Simulation summary

compound & symmetry & case & theory & formation energy [eV atom⁻¹] & lab value \\
\hline
VZn3 & Pm-3m & no spin & r2SCAN & -0.08 & - \\
GeAsF7 & R3m & - & r2SCAN+rVV10 & -2.41 & - \\
MnFe4CoSi2 & R3m & - & r2SCAN & -0.24 & - \\
GdRuOs & Imma & - & r2SCAN & -0.24 & - \\
HfAg & P4/nmm & no spin & r2SCAN & -0.08 & - \\
La2TeI2 & R-3m & - & r2SCAN+rVV10 & -1.73 & - \\
CuBr2 & C2/m & - & r2SCAN & -0.44 & formation enthalpy = -138.5 kJ/mol, or -0.4784 eV/atom (powder, 298.15 K, HCl solution calorimetry) \\
SrLaO2Br & Cmcm & - & r2SCAN+D3 & -3.20 & - \\
Zr2MoAl3 & P63/mmc & - & r2SCAN & -0.46 & - \\
Ba2Pt4Si & I-4m2 & - & r2SCAN & -0.84 & - \\
Mn2ScO5(OH) & Cm & - & r2SCAN+rVV10 & -2.40 & - \\
AcBC2N2 & R-3m & - & r2SCAN & -0.35 & - \\
SnBr2 & C2/c & - & r2SCAN & -0.80 & SnBr2 (Pnma): formation enthalpy = -63.6 kcal/mol (single crystal, 298 K) \\
CsBa3GeCl3 & Pmmm & - & HSEsol & -1.77 & - \\
BaLaAgSe3 & Cmcm & - & r2SCAN & -1.87 & - \\
zinc-blende BN & - & - & r2SCAN & -1.32 & formation enthalpy = -266.1 kJ/mol (cubic (c-BN), 298 K) \\
Sr3Fe2O5 & Immm & - & r2SCAN & -2.39 & - \\
rock-salt VN & - & - & r2SCAN & -1.22 & formation enthalpy = -217.1 kJ/mol (cubic, 298 K) \\
AlHfTaO6 & P-31c & - & PBE & -3.04 & - \\
Li2TiSiO5 & P-1 & - & r2SCAN & -2.90 & - \\
CsLu3O4F2 & P-3m1 & - & HSEsol & -3.49 & - \\
ReF5 & I4/m & - & r2SCAN & -2.29 & - \\
Be2TiO4 & R-3 & - & HSE06 & -2.93 & - \\
CoZnGe & Imm2 & - & r2SCAN & -0.04 & - \\
La4O4SeS & C2/c & - & PBE & -3.12 & - \\
LiSiN & Cmcm & - & r2SCAN+rVV10 & -0.86 & - \\
oxyvanite (V3O5) & - & - & r2SCAN & -2.69 & V3O5 (P2/c): formation enthalpy = -462 kcal/mol (298 K) \\
MgCdB2O5 & P1 & - & r2SCAN & -2.42 & - \\
hexagonal perovskite Ba3MgSb2O9 & - & - & r2SCAN & -2.53 & - \\
BaCu2F6 & I422 & - & HSE06 & -2.56 & - \\
Mn5FeCo2As2 & P42/mmc & - & r2SCAN & -0.21 & - \\
HgTa2O6 & R32 & - & r2SCAN & -2.46 & - \\